Calculated properties

When Ba2ZrSnO6 in P4/mmm is calculated with DFT-PBEsol, the lattice constant a is 5.857 Å, the c is 4.172 Å, the theoretical density is 6.735 g/cm^3, the mean distance to the closest neighbouring atom is 2.242 Å, the min. Ba–1NN distance is 2.929 Å and the first-shell Ba bond distance (max.) is 2.939 Å.
We ran DFT-PBE on BaTiO3 in Amm2 (-1.2% biaxial strain in the (100) plane) and found that its lattice constant a is 4.010 Å, its b is 5.729 Å, its c is 5.780 Å, its theoretical density is 5.832 g/cm^3, its mean distance to the closest neighbouring atom is 2.073 Å and its min. Ti–1NN distance is 1.855 Å. In experiments on BaTiO3 (Amm2), a = 3.99, b = 5.669, c = 5.682 Å (diffraction, on the paper's own axes). In experiments on unstrained BaTiO3 (phase not stated), the density is 5.9873 g/cm³ (powder, X-ray density, calcined at 900 C, X-ray diffraction).
We ran PBE+U on GdDyBe2 in Pbcm and found that its lattice constant a is 5.521 Å, its b is 10.88 Å and its c is 5.155 Å.
When Al2CuRu in P4/mmm is calculated with DFT-PBE, the lattice constant a is 3.069 Å, the c is 5.722 Å, the theoretical density is 6.736 g/cm^3, the mean distance to the closest neighbouring atom is 2.586 Å, the min. Al–1NN distance is 2.573 Å and the first-shell Al bond distance (max.) is 3.069 Å.
We ran DFT-PBEsol on NiTiSi2 in P4/mmm (biaxially strained by -0.75% in the (110) plane) and found that its lattice constant a is 3.768 Å, its c is 3.471 Å, its theoretical density is 5.485 g/cm^3, its mean distance to the closest neighbouring atom is 2.561 Å, its min. Si–1NN distance is 2.561 Å and its first-shell Si bond distance (max.) is 2.682 Å.
When CoFeB in Ima2 (biaxially strained by -0.75% in the (001) plane) is calculated with DFT-PBEsol, the lattice constant a is 4.118 Å, the b is 4.938 Å, the c is 4.999 Å, the theoretical density is 8.206 g/cm^3, the mean distance to the closest neighbouring atom is 2.099 Å and the min. Fe–1NN distance is 2.126 Å.
When ordered NiP0.5As0.5 in Amm2 is calculated with DFT-PBEsol, the lattice constant a is 4.908 Å, the b is 3.495 Å, the c is 18.21 Å, the theoretical density is 7.121 g/cm^3, the mean distance to the closest neighbouring atom is 2.319 Å and the min. P–1NN distance is 2.266 Å.
We ran DFT-PBEsol on ZrBaO3 in I4/mcm and found that its lattice constant a is 5.911 Å, its c is 8.381 Å, its theoretical density is 6.274 g/cm^3, its mean distance to the closest neighbouring atom is 2.247 Å and its min. Ba–1NN distance is 2.857 Å. As measured, ZrBaO3 (cubic, Pm-3m) has a density of 6.26 g/cm³ (theoretical density).
When GeTaCSn in P3m1 is calculated with DFT-PBEsol, the lattice constant a is 3.274 Å, the c is 15.89 Å, the theoretical density is 8.649 g/cm^3, the mean distance to the closest neighbouring atom is 2.317 Å, the min. C–1NN distance is 2.025 Å and the first-shell C bond distance (max.) is 2.245 Å.
We ran PBE+D3(BJ) on SnTiSe4 in P3m1 (biaxially strained by +1% in the (0001) plane) and found that its lattice constant a is 3.712 Å, its c is 11.88 Å, its theoretical density is 5.648 g/cm^3, its mean distance to the closest neighbouring atom is 2.643 Å, its min. Se–1NN distance is 2.588 Å and its first-shell Se bond distance (max.) is 2.699 Å.
We ran DFT-PBEsol on Zr2SrBaO6 in Fm-3m (biaxially strained by +0.8% in the (111) plane) and found that its lattice constant a is 8.353 Å, its theoretical density is 5.737 g/cm^3, its mean distance to the closest neighbouring atom is 2.258 Å, its min. Ba–1NN distance is 2.939 Å, its first-shell Ba bond distance (max.) is 2.967 Å and its strain along the (111) plane normal is -0.630 %.
We ran DFT-PBEsol on GaAlP2 in P-4m2 (-0.75% uniaxial strain along [001]) and found that its lattice constant a is 3.868 Å, its c is 5.411 Å, its theoretical density is 3.255 g/cm^3, its mean distance to the closest neighbouring atom is 2.360 Å, its min. Al–1NN distance is 2.361 Å and its first-shell Al bond distance (max.) is 2.361 Å.